According to SevenNet-0+D3(BJ) (machine-learned potential), HfGeO₄ (space group #65) has a cell volume per atom of 11.0 Å^3/atom. Experiment gives HfGeO4 (I41/a) a volume of 10.34 Å³/atom (diffraction).